Computed values

SiC (space group R-3m), (11-20) surface, slab thickness = 10.8 Å / DFT-HSE06 (remark: doubtful: the step to a band edge, which was taken from another method's bands, may not hold here) / calculated energy band gap: 0.15 eV; vs lab value: bulk SiC (8-layer polytype, P63mc): band gap = 2.8 eV (optical)
NbMoS2Se2 (space group P-6m2), neutral antisite Se on the Mo sublattice, supercell size: 24 atoms, reference: pure elements / DFT-PBE (remark: doubtful: it includes the strain energy of another functional's geometry) / energy of formation: 5.09 eV